First-principles data

zabuyelite (Li2CO3)
functional: DFT-r2SCAN
bulk modulus: 60 GPa
experiment: bulk modulus = 31.5 GPa (powder, high-pressure neutron diffraction)

Co1 Mo1 P2 (11-28) in P63/mmc, no spin
functional: DFT-r2SCAN
surface energy: 1.96 J/m2

Ba2WO3F4 in Cc, (001) surface
functional: r2SCAN+rVV10
surface energy: 0.61 J/m2

Ag1 K1 Te1 in P4/nmm, neutral tellurium vacancy
functional: r2SCAN+rVV10
change of the net moment by a vacancy: 0.00 μB

Cu7 Li1 Ni4 in P-1
functional: DFT-r2SCAN
shear modulus: 66 GPa
Young's modulus: 174 GPa

Cu2 Ga2 Se3 Te1 in C2
functional: DFT-r2SCAN
volume: 23.1 Å³/atom

CsC2N3 in Pbcm, (010) surface
functional: DFT-r2SCAN
surface energy: 0.11 J/m2

beta-NbON
functional: DFT-r2SCAN
density: 6.34 g/cm³
energy above competing phases: -68 meV/atom
cohesive energy: 6.66 eV/atom

Cu1 Hf4 N3 in R-3m
functional: DFT-r2SCAN
shear modulus: 117 GPa
Young's modulus: 296 GPa

Ag1 Bi1 O1 Te1 (100) in P4/nmm
functional: r2SCAN+rVV10
remark: about 0.6 eV more on a face of like energy
semilocal electron affinity: 3.93 eV
semilocal ionisation energy: 4.30 eV

NiAs-type TiS (21-30)
functional: DFT-PBEsol
work function: 3.87 eV

NbRhSn in F-43m, (111) surface
functional: r2SCAN+rVV10
remark: may be polar
surface energy: 2.25 J/m2